Simulation summary

WMo$_{3}$Se$_{8}$ (Imm2, #44) by r2SCAN+rVV10 → cell parameter a 3.305 Å, b 26.21 Å, lattice parameter c 5.724 Å
Cu4Ga3AlSe8 (P1) by DFT (PBEsol) → cell parameter a 5.566 Å, b 6.789 Å, lattice parameter c 10.39 Å
Sc$_{2}$InAl$_{2}$N$_{5}$ (I4mm, #107), Ti$_\text{Sc}$ (site 2 of 2), 1 out of 10 by r2SCAN meta-GGA (remark: doubtful: the cells may differ in a second way, such as a distortion that only some of them made, so their differences needn't come from the stated change) → cell parameter a 3.131 Å, lattice parameter c 21.82 Å, average of the 6 shortest interatomic distances from the doping site 2.224 Å, relative change in mean atomic volume 0.705 %
zinc-blende mercury telluride, As$_\text{Te}$, doped with 3.7% arsenic by r2SCAN meta-GGA (remark: doubtful: the k-mesh, or the interpolation on it, may be too coarse) → cell parameter a 6.554 Å, relative change in mean atomic volume -0.858 %
LaNiCu$_{2}$ (R3m, #160) by r2SCAN meta-GGA → cell parameter a 4.150 Å, lattice parameter c 14.43 Å, density 7.516 g cm⁻³, mean NN distance 2.533 Å, shortest interatomic contact 2.422 Å
Zr3Ni4Ge4 (Immm) by r2SCAN meta-GGA → cell parameter a 3.916 Å, b 6.500 Å, lattice parameter c 12.94 Å, density 8.056 g cm⁻³, mean NN distance 2.501 Å, mean nearest-neighbour (NN) distance of germanium for a coordination number of 6 2.515 Å
tetragonal BTO (P4mm, #99) by r2SCAN meta-GGA → cell parameter a 3.972 Å, lattice parameter c 4.113 Å; vs measured: a = 3.996, c = 4.03 Å (tetragonal perovskite, polycrystal, XRD)
Ba2Pt3Zn6 (P31m) by r2SCAN meta-GGA → cell parameter a 7.883 Å, lattice parameter c 4.284 Å
Ti$_{2}$TaRu$_{4}$Al (P4/mmm, #123) by r2SCAN meta-GGA → cell parameter a 4.344 Å, lattice parameter c 6.143 Å
β-lutetium pyrosilicate, Ta$_\text{Lu}$, 1 out of 6 by HSE06 hybrid DFT → cell parameter a 6.738 Å, b 8.886 Å, lattice parameter c 4.689 Å, average of the 6 shortest interatomic distances from the doping site 2.160 Å, relative change in mean atomic volume -1.122 %
MgZnTe2 (Pnma) by HSE06 hybrid DFT → cell parameter a 11.28 Å, b 4.477 Å, lattice parameter c 11.57 Å, density 3.920 g cm⁻³, mean NN distance 2.679 Å, shortest interatomic contact 2.627 Å
wurtzite MgSe (P63mc), C substituting for Se, 1 in 24 by r2SCAN meta-GGA → cell parameter a 4.205 Å, lattice parameter c 6.746 Å, average of the 4 shortest interatomic distances from the doping site 2.284 Å, relative change in mean atomic volume -1.792 %
FeIr$_{3}$ (P4/mmm, #123), Ca$_\text{Ir}$ (site 1 of 2), 1 out of 24 by DFT (PBEsol) → cell parameter a 3.791 Å, lattice parameter c 3.783 Å, average of the 12 shortest interatomic distances from the doping site 2.765 Å, relative change in mean atomic volume 1.762 %
Mg$_{3}$Zn$_{3}$S$_{4}$Se$_{2}$ (Cm, #8) by r2SCAN meta-GGA → cell parameter a 14.68 Å, b 3.971 Å, lattice parameter c 9.455 Å, lattice angle β of the conventional cell 105.0 °
L10 PdCd by r2SCAN meta-GGA → cell parameter a 3.039 Å, lattice parameter c 3.685 Å, density 10.68 g cm⁻³, mean NN distance 2.831 Å, shortest interatomic contact 2.831 Å; vs measured: a = 3.032, c = 3.623 Å (296 K, powder XRD)
LaCu$_{4}$AsP$_{2}$ (P4/nmm, #129) by r2SCAN meta-GGA → cell parameter a 5.880 Å, lattice parameter c 7.386 Å
Sr$_{6}$ZrO$_{8}$ (Fm$\bar{3}$m, #225) by r2SCAN meta-GGA → cell parameter a 10.16 Å
Sr2MgPoO6 (C2/m) by r2SCAN meta-GGA → cell parameter a 9.919 Å, b 5.718 Å, lattice parameter c 5.772 Å
GeAs$_{2}$Te$_{4}$ (R$\bar{3}$m, #166) by r2SCAN+rVV10 → cell parameter a 4.088 Å, lattice parameter c 40.44 Å; vs measured: a = 4.083, c = 40.38 Å (trigonal)
In2AlP2As (P3m1), Ru substituting for In (site 1 of 4), 1 in 16 by r2SCAN meta-GGA → cell parameter a 4.102 Å, lattice parameter c 20.14 Å, average of the 4 shortest interatomic distances from the doping site 2.343 Å, relative change in mean atomic volume -1.223 %
BaNCOI (Pnma, #62), As$_\text{C}$, 1 out of 8 by HSE06 hybrid DFT → cell parameter a 8.647 Å, b 4.670 Å, lattice parameter c 12.18 Å, average of the 2 shortest interatomic distances from the doping site 1.690 Å, relative change in mean atomic volume 1.890 %
Pt$_{3}$Pd$_{7}$ (P$\bar{1}$, #2), Cu$_\text{Pd}$ (site 1 of 4), 1 out of 21 by r2SCAN meta-GGA → cell parameter a 3.911 Å, b 5.515 Å, lattice parameter c 7.306 Å, average of the 12 shortest interatomic distances from the doping site 2.731 Å, relative change in mean atomic volume -0.636 %
Sc$_{3}$MoO$_{6}$ (R$\bar{3}$, #148), La$_\text{Sc}$, 1 out of 12 by HSE06 hybrid DFT → cell parameter a 8.996 Å, lattice parameter c 10.54 Å, average of the 6 shortest interatomic distances from the doping site 2.360 Å, relative change in mean atomic volume 2.725 %
Ta$_{2}$Pd$_{4}$Hg$_{3}$ (C2/m, #12) by DFT (PBEsol) → cell parameter a 8.891 Å, b 3.996 Å, lattice parameter c 8.857 Å, density 15.32 g cm⁻³, mean NN distance 2.783 Å, lattice angle β of the conventional cell 106.9 °
Zr$_{2}$VTe$_{6}$ (C2/m, #12) by r2SCAN+D3(BJ) → cell parameter a 14.87 Å, b 3.930 Å, lattice parameter c 9.439 Å, density 6.327 g cm⁻³, mean NN distance 2.814 Å, lattice angle β of the conventional cell 108.1 °
AcHO$_{2}$ (P2$_{1}$, #4), Sc$_\text{Ac}$, 1 out of 8 by HSE06 hybrid DFT → cell parameter a 4.388 Å, b 4.107 Å, lattice parameter c 6.603 Å, average of the 10 shortest interatomic distances from the doping site 2.672 Å, relative change in mean atomic volume -3.098 %
Cd$_{4}$HgS$_{2}$Se$_{3}$ (P1, #1), Te$_\text{S}$ (next to 4 Cd), 1 out of 6 by r2SCAN meta-GGA → cell parameter a 4.305 Å, b 6.079 Å, lattice parameter c 11.38 Å, average of the 4 shortest interatomic distances from the doping site 2.797 Å, relative change in mean atomic volume 2.242 %
Hf$_{4}$Pt$_{3}$Au (Pm, #6), Pd$_\text{Au}$, 1 out of 4 by r2SCAN meta-GGA → cell parameter a 5.449 Å, b 4.369 Å, lattice parameter c 6.340 Å, average of the 11 shortest interatomic distances from the doping site 2.913 Å, relative change in mean atomic volume -0.445 %
cubic dititanium carbide, Y$_\text{Ti}$, doped with 12.5% yttrium by r2SCAN meta-GGA → cell parameter a 8.827 Å, average of the 3 shortest interatomic distances from the doping site 2.407 Å, relative change in mean atomic volume 7.348 %
Ba$_{2}$ScTaO$_{6}$ (P4/mmm, #123) by r2SCAN meta-GGA → cell parameter a 4.102 Å, lattice parameter c 8.327 Å, density 7.070 g cm⁻³, mean NN distance 2.170 Å, mean nearest-neighbour (NN) distance of tantalum for a coordination number of 6 2.016 Å
Ba$_{2}$LuBiO$_{6}$ (R$\bar{3}$, #148), Ge$_\text{Bi}$, 1 out of 4 by r2SCAN meta-GGA → cell parameter a 5.989 Å, lattice parameter c 14.63 Å, average of the 6 shortest interatomic distances from the doping site 1.953 Å, relative change in mean atomic volume -2.682 %
BaSeS (Cmcm, #63) by HSE06+D3 → cell parameter a 4.352 Å, b 19.35 Å, lattice parameter c 4.344 Å, density 4.510 g cm⁻³, mean NN distance 2.571 Å, mean interlayer spacing ⟨d⟩ 9.674 Å